DFT results

Task: estimate the r²SCAN result for antimony sesquioxide (Sb2O3) (space group P63mc).
Answer: mean atomic volume 13.8 Å³/atom
In experiments on Sb2O3 (Fd-3m), the volume is 17.34 Å³/atom (diffraction).